Computed values

Q: What does HSE06+D3 give for silver indium telluride chalcopyrite?
A: The volume is 32.3 Å³/atom.
Experiment gives it a volume of 33.02 Å³/atom (diffraction).

Q: What does DFT (r2SCAN) give for tetragonal PbTe2 (space group I4/mcm, No. 140)?
A: The volume is 33.8 Å³/atom.

Q: What does DFT (r2SCAN) give for cubic Ti6Ga2H (space group Fm-3m, No. 225)?
A: The volume is 14.5 Å³/atom.

Task: estimate the r2SCAN+rVV10 result for orthorhombic Ba6Bi3O (space group Cmc21, No. 36).
Answer: volume 45.4 Å³/atom

Q: What does DFT (r2SCAN) give for cubic Nb6PdPt (space group Pm-3, No. 200)?
A: The volume is 17.3 Å³/atom.

Task: estimate the r2SCAN+rVV10 result for rhombohedral Pb3CdSe4 (space group R-3m, No. 166).
Answer: volume 27.3 Å³/atom

Task: estimate the DFT (r2SCAN) result for aluminate sodalite Ca4Al6O12Te.
Answer: volume 16.7 Å³/atom

Task: estimate the r2SCAN+rVV10 result for trigonal NiHfCl6 (space group P-31c, No. 163).
Answer: volume 23.8 Å³/atom

Task: estimate the DFT (r2SCAN) result for SrCa2Ga4 (space group Immm).
Answer: volume 26.1 Å³/atom

Task: estimate the DFT (r2SCAN) result for cubic La2Y2Rh3 (space group I213, No. 199).
Answer: volume 24.3 Å³/atom

Q: What does DFT (r2SCAN) give for Nb4AlC3 MAX phase?
A: The volume is 13.0 Å³/atom.

Q: What does DFT (r2SCAN) give for orthorhombic TlDy3Te2 (space group Immm, No. 71)?
A: The volume is 29.3 Å³/atom.

Task: estimate the r2SCAN+rVV10 result for HoSe2 (space group P4/nmm).
Answer: volume 22.2 Å³/atom

Q: What does r2SCAN+rVV10 give for rhombohedral Co3Te8 (space group R-3, No. 148)?
A: The volume is 23.0 Å³/atom.

Task: estimate the hybrid DFT (HSE06) result for Dy2O2(CO3) (space group Cmcm).
Answer: volume 12.1 Å³/atom

Task: estimate the DFT (r2SCAN) result for trigonal PbNb6Te8 (space group P-3, No. 147).
Answer: volume 24.6 Å³/atom

Task: estimate the DFT (r2SCAN) result for hexagonal tungsten carbide.
Answer: volume 10.4 Å³/atom
Experimentally, it has a volume of 10.38 Å³/atom (300 K, diffraction).

Task: estimate the DFT-PBEsol result for tetragonal TiWCu (space group P4/nmm, No. 129).
Answer: volume 14.3 Å³/atom

Q: What does r2SCAN+rVV10 give for tetragonal ZnSiSb2 (space group I-42d, No. 122)?
A: The volume is 27.1 Å³/atom.

Task: estimate the DFT (r2SCAN) result for Zr4GaC3 (space group P63/mmc).
Answer: volume 15.1 Å³/atom

Q: What does hybrid DFT (HSE06) give for orthorhombic MgB4 (magnesium tetraboride) (space group Pnma, No. 62)?
A: The volume is 8.8 Å³/atom.
In experiments on it, the volume is 9.04 Å³/atom (diffraction).

Q: What does rev-vdW-DF2 give for hexagonal Re2C (space group P63/mmc, No. 194)?
A: The volume is 11.6 Å³/atom.

Task: estimate the DFT (r2SCAN) result for orthorhombic La3Si4 (space group Immm, No. 71).
Answer: volume 24.0 Å³/atom

Q: What does DFT (r2SCAN) give for cubic Ti3ZnN (space group Pm-3m, No. 221)?
A: The volume is 13.6 Å³/atom.

Task: estimate the DFT (r2SCAN) result for orthorhombic HoMnGe (space group Pnma, No. 62).
Answer: volume 19.6 Å³/atom
Experimentally, it has a volume of 19.36 Å³/atom (diffraction).

Task: estimate the DFT (r2SCAN) result for tetragonal Sc4RuAl3 (space group P4/mmm, No. 123).
Answer: volume 18.5 Å³/atom

Task: estimate the DFT (r2SCAN) result for orthorhombic Er3Pt (space group Pnma, No. 62).
Answer: volume 26.4 Å³/atom

Q: What does DFT (r2SCAN) give for tetragonal ScCo2B2 (space group I4/mmm, No. 139)?
A: The volume is 10.1 Å³/atom.

Q: What does DFT (r2SCAN) give for orthorhombic NaBaFe4As4 (space group Cmmm, No. 65)?
A: The volume is 20.6 Å³/atom.

Q: What does r2SCAN+U give for CuNiMnO4 (space group P4322)?
A: The volume is 10.1 Å³/atom.

Q: What does r2SCAN+rVV10 give for rhombohedral ordered Hg0.5Zn0.5S (space group R3m, No. 160)?
A: The volume is 22.3 Å³/atom.

Q: What does DFT (r2SCAN) give for K2MnSe2 (space group Ibam)?
A: The volume is 30.1 Å³/atom.
Experimentally, K2MnSe2 (Ibam) has a volume of 30.44 Å³/atom (diffraction).